[DFT (r2SCAN)] Pd5Ag (C2/m): unit-cell parameter a = 4.833 Å, lattice constant b = 8.340 Å, cell length c = 4.837 Å, crystal density = 11.59 g/cm^3, mean nearest-neighbour (NN) spacing = 2.766 Å, avg. distance from Ag to its 12 NNs = 2.789 Å
[DFT (r2SCAN)] MoPO4 (Cmcm), V substituting for Mo, 1 in 8 (remark: not the ground state): unit-cell parameter a = 5.249 Å, lattice constant b = 8.021 Å, cell length c = 6.637 Å, avg. dopant–NN distance (6 neighbors) = 2.059 Å, relative change in mean atomic volume = -1.043 %
[DFT (r2SCAN)] Ba4GeSi (R-3m): unit-cell parameter a = 5.664 Å, cell length c = 27.71 Å, crystal density = 4.205 g/cm^3, mean nearest-neighbour (NN) spacing = 3.462 Å, smallest interatomic separation = 3.458 Å
[DFT (PBEsol)] LaCo2 (Fd-3m): unit-cell parameter a = 7.142 Å; vs expt.: a = 7.449 Å
[DFT (r2SCAN)] C2NiTi4 (Cmcm), Fe incorporated on the Ni sublattice, 1 in 6: unit-cell parameter a = 3.075 Å, lattice constant b = 10.24 Å, cell length c = 10.98 Å, avg. dopant–NN distance (6 neighbors) = 2.443 Å, relative change in mean atomic volume = -0.157 %
[DFT (PBEsol)] GaPdU (P31m): unit-cell parameter a = 6.767 Å, cell length c = 4.190 Å
[DFT (r2SCAN)] Ca2Ga2O5 (Ima2), Lu incorporated on the Ca sublattice, 12.5% Lu: unit-cell parameter a = 14.68 Å, lattice constant b = 5.572 Å, cell length c = 5.364 Å, avg. dopant–NN distance (7 neighbors) = 2.338 Å, relative change in mean atomic volume = 0.937 %
[DFT (r2SCAN)] α-zinc phosphide, Bi incorporated on the P sublattice (site 1 of 3), 1 in 16: unit-cell parameter a = 8.096 Å, cell length c = 11.42 Å, avg. dopant–NN distance (4 neighbors) = 2.628 Å, relative change in mean atomic volume = 2.377 %
[DFT (r2SCAN)] GaPtSc (P31m), Ge incorporated on the Ga sublattice, 1 in 9: unit-cell parameter a = 7.204 Å, cell length c = 3.456 Å, avg. dopant–NN distance (10 neighbors) = 2.864 Å, relative change in mean atomic volume = -0.105 %
[DFT (r2SCAN)] Ge7Mn2Y3 (Cmmm), Si incorporated on the Ge sublattice (site 2 of 4), 7.14% Si: unit-cell parameter a = 4.221 Å, lattice constant b = 24.93 Å, cell length c = 4.249 Å, average distance from the dopant site to its nearest neighbor = 2.253 Å, relative change in mean atomic volume = -0.502 %
[DFT (r2SCAN)] CsCl-type AuSc, Cd incorporated on the Sc sublattice, 1 in 16: unit-cell parameter a = 3.382 Å, avg. dopant–NN distance (8 neighbors) = 3.060 Å, relative change in mean atomic volume = -0.205 %
[DFT (r2SCAN)] ZrPtNi4 (F-43m): unit-cell parameter a = 6.725 Å, crystal density = 11.38 g/cm^3, mean nearest-neighbour (NN) spacing = 2.503 Å, avg. distance from Ni to its 6 NNs = 2.378 Å
[DFT (r2SCAN)] AlMoN2Ta2 (P21/m), Ti incorporated on the Ta sublattice (site 1 of 2), 1 in 8: unit-cell parameter a = 5.954 Å, lattice constant b = 3.087 Å, cell length c = 7.928 Å, avg. dopant–NN distance (5 neighbors) = 2.186 Å, relative change in mean atomic volume = -0.788 %
[DFT (r2SCAN)] Ir7La3Pt2 (C2/m), Hf incorporated on the La sublattice (16-fold site), 1 in 9: unit-cell parameter a = 9.300 Å, lattice constant b = 5.368 Å, cell length c = 9.378 Å, avg. dopant–NN distance (16 neighbors) = 3.188 Å, relative change in mean atomic volume = -1.060 %
[r²SCAN+D3(BJ)] gold(I) iodide (Cmme), Cl incorporated on the I sublattice, 1 in 16: unit-cell parameter a = 5.814 Å, lattice constant b = 6.193 Å, cell length c = 7.164 Å, avg. dopant–NN distance (2 neighbors) = 2.393 Å, relative change in mean atomic volume = -1.062 %
[DFT (r2SCAN)] inverse spinel copper(II) gallate (Imma), Al incorporated on the Ga sublattice (4-fold site), 1 in 8: unit-cell parameter a = 5.659 Å, lattice constant b = 5.768 Å, cell length c = 8.675 Å, avg. dopant–NN distance (4 neighbors) = 1.809 Å, relative change in mean atomic volume = -0.934 %
[DFT (r2SCAN)] Ni5In3 (Cmmm): unit-cell parameter a = 6.947 Å, lattice constant b = 8.019 Å, cell length c = 3.994 Å, crystal density = 9.522 g/cm^3, mean nearest-neighbour (NN) spacing = 2.597 Å, avg. distance from In to its 12 NNs = 2.727 Å
[DFT (r2SCAN)] Nb4Al2CN (P-3m1), Sb substituting for Nb (next to 3 C), 6.25% Sb: unit-cell parameter a = 3.046 Å, cell length c = 14.41 Å, avg. dopant–NN distance (3 neighbors) = 2.678 Å, relative change in mean atomic volume = 1.769 %
[DFT (r2SCAN)] As2CuIn3Se2 (P-4m2): unit-cell parameter a = 4.247 Å, cell length c = 11.78 Å
[DFT (r2SCAN)] BiS4ScTl2 (P2/m), P incorporated on the S sublattice (6-fold site), 1 in 16: unit-cell parameter a = 6.952 Å, lattice constant b = 3.938 Å, cell length c = 7.679 Å, avg. dopant–NN distance (6 neighbors) = 2.888 Å, relative change in mean atomic volume = -0.960 %
[DFT (PBEsol)] GaIn3S4 (Pm): unit-cell parameter a = 4.413 Å, lattice constant b = 3.866 Å, cell length c = 10.43 Å
[DFT (PBEsol)] Ag2Se3Sn (Fdd2), Na incorporated on the Ag sublattice (site 1 of 3), 1 in 8: unit-cell parameter a = 8.513 Å, lattice constant b = 26.06 Å, cell length c = 11.80 Å, avg. dopant–NN distance (4 neighbors) = 2.859 Å, relative change in mean atomic volume = 1.743 %
[DFT (r2SCAN)] Ag2CuSn (Pmmn): unit-cell parameter a = 4.658 Å, lattice constant b = 5.727 Å, cell length c = 5.192 Å, crystal density = 9.543 g/cm^3, mean nearest-neighbour (NN) spacing = 2.859 Å, smallest interatomic separation = 2.851 Å
[DFT (r2SCAN)] BiMnPd6 (P4/mmm), Pt incorporated on the Pd sublattice (next to 2 Bi, 2 Mn and 8 Pd), 1 in 24: unit-cell parameter a = 4.010 Å, cell length c = 7.983 Å, avg. dopant–NN distance (12 neighbors) = 2.832 Å, relative change in mean atomic volume = 0.055 %
[hybrid DFT (HSE06)] lead zirconate (P21/c): unit-cell parameter a = 7.152 Å, lattice constant b = 5.553 Å, cell length c = 7.650 Å
[DFT (r2SCAN)] Cd2MgSe3 (C2/m), As incorporated on the Se sublattice (next to 5 Cd and 1 Mg), 1 in 18: unit-cell parameter a = 13.22 Å, lattice constant b = 3.957 Å, cell length c = 11.27 Å, avg. dopant–NN distance (6 neighbors) = 2.785 Å, relative change in mean atomic volume = 0.053 %
[DFT (r2SCAN)] FeGe2RuSr (I-4m2): unit-cell parameter a = 4.063 Å, cell length c = 11.36 Å
[DFT (r2SCAN)] Ir9V2Zn (P4/mmm), Cu incorporated on the Zn sublattice, 1 in 4: unit-cell parameter a = 3.816 Å, cell length c = 11.45 Å, avg. dopant–NN distance (12 neighbors) = 2.715 Å, relative change in mean atomic volume = -0.218 %
[DFT (r2SCAN)] Cd3Cl3P (Pm), Zn incorporated on the Cd sublattice (site 2 of 3), 1 in 12: unit-cell parameter a = 6.943 Å, lattice constant b = 4.355 Å, cell length c = 6.952 Å, avg. dopant–NN distance (4 neighbors) = 2.366 Å, relative change in mean atomic volume = -1.077 %
[DFT (r2SCAN)] Al3MoN6Nb2 (P3m1): unit-cell parameter a = 3.098 Å, cell length c = 16.80 Å
[DFT (PBEsol)] tetragonal WO3 (P4/ncc), Ti substituting for W, 1 in 8: unit-cell parameter a = 5.360 Å, cell length c = 7.763 Å, avg. dopant–NN distance (6 neighbors) = 1.952 Å, relative change in mean atomic volume = -0.001 %
[DFT (r2SCAN)] La3Ni2RhSn3 (P-62m): unit-cell parameter a = 7.472 Å, cell length c = 4.190 Å, crystal density = 8.140 g/cm^3, mean nearest-neighbour (NN) spacing = 2.903 Å, smallest interatomic separation = 2.800 Å